DFT results

Crystal & Symmetry & System & Method & Remark & Calculated electronic band gap [eV] & experimental value \\
\hline
Cu2 Ge1 S3(100) surface & Imm2 & thickness t = 5.6 Å & r2SCAN+SOC & doubtful: the gap is so narrow that the bands may be crossed or inverted & 0.12 & bulk Cu2 Ge1 S3 (Cc): band gap 1.59 eV (exciton photoluminescence) \\
Hg1 S2 Zr1(100) surface & C2/c & thickness t = 6.2 Å & DFT-HSE06 & - & 1.53 & - \\
FeIrB & Fdd2 & (010) surface, 9.7 Å film & DFT-HSE06 & - & 0.00 & - \\
F6 Mo1 Na1(001) surface & Fm-3m & thickness t = 8.4 Å & DFT-r2SCAN & - & 0.57 & - \\
Au3 In1 Sn1(001) surface & Pmmn & thickness t = 9.8 Å & DFT-r2SCAN & - & 0.00 & - \\
Ba1 Cs2 I4(010) surface & C2/m & thickness t = 10.1 Å & HSE12 & - & 4.67 & - \\
GeSbTe3 & P21/m & - & DFT-HSE06 & - & 0.00 & - \\
Mo4 Ta1 W4 & I4/mmm & - & r2SCAN+SOC & - & 0.00 & - \\
Pt5 W1 Zn4(110) surface & P4/mmm & thickness t = 5.9 Å & DFT-HSE06 & - & 0.00 & - \\
α-Ta$_2$C & - & - & DFT (LDA) & - & 0.00 & band gap 0 eV (a metal, no gap) \\
Cd4 Na1 P3(11-20) surface & R-3m & thickness t = 4.3 Å & TM & - & 0.81 & Cd4 Na1 P3 (R-3m): band gap 1.0 eV (nanostructure, diffuse reflectance) \\
LiAgAl2Se4 & I-4 & - & DFT-HSE06 & - & 3.15 & - \\